First-principles data

Compound; Symmetry; measured; Functional; Volume per atom [Å^3/atom]
MnNi2In; Fm-3m; volume = 13.96 Å³/atom (diffraction); SevenNet-l3i5 (machine-learned potential); 14
AlIn2N3; Cmc21; -; PET-OMAD-S (machine-learned potential); 14
monoclinic CdInS2Br; C2/m; -; PET-MAD-S 1.6 (machine-learned potential); 24
orthorhombic Mg4CdO5; Immm; -; MACE-MPA-0 (machine-learned potential); 11